Compound  Symmetry  Theory  Remark  Magnetic moment per atom [μB/atom]  measured
La4RhGe  P21/m  DFT (r2SCAN)  -  0.00  -
CaFeSi  Cmme  r2SCAN+rVV10  -  0.00  -
ZrCl3  P63/mcm  MS2  in its own antiferromagnetic order  0.00  -
CoTcO4Br  P-1  r2SCAN+U+rVV10  -  0.00  -
Ba8AuIn2  C2/m  DFT (r2SCAN)  -  0.00  -
MnRhSbO6  C2/c  r2SCAN+U  -  0.33  -
YMgSb2  P4/nmm  r2SCAN+rVV10  -  0.00  -
Sr2AgF6  P-1  DFT (r2SCAN)  -  0.00  -
Ca2FeMoO6  P21/c  r2SCAN+U  -  0.40  saturation moment per atom = 0.37 μB (monoclinic double perovskite, ceramic, SQUID magnetometry)
Sr5Ge2P  I4/mcm  DFT (r2SCAN)  -  0.00  -
Mn4As3  C2/m  DFT (r2SCAN)  -  0.00  -
Magnéli phase tetratitanium heptoxide  -  hybrid DFT (HSE06)  -  0.09  -
LaCu2O4  I41/a  DFT (r2SCAN)  -  0.00  -
BaSr4Au2  P21/m  DFT (r2SCAN)  -  0.00  -
Mn2PaNbO8  P1  r2SCAN+U  -  0.00  -
Ba3Sr2Ag2  C2/m  DFT (r2SCAN)  -  0.00  -
Ba4PdAs  P2/m  r2SCAN+rVV10  -  0.00  -
Ag3CoF7  P1  r2SCAN+U  -  0.00  -
Cs2CoMnSe4  C2/c  r2SCAN+rVV10  -  0.00  -
Sr5As2  C2/c  r2SCAN+rVV10  -  0.00  -
Sc2Mg2C  R-3m  DFT (r2SCAN)  -  0.00  -
IrMoSe4  P1  r2SCAN+rVV10  -  0.00  -
Hf2Bi  I4/mmm  DFT (r2SCAN)  -  0.00  -
Sc2N  R-3m  DFT (r2SCAN)  -  0.00  -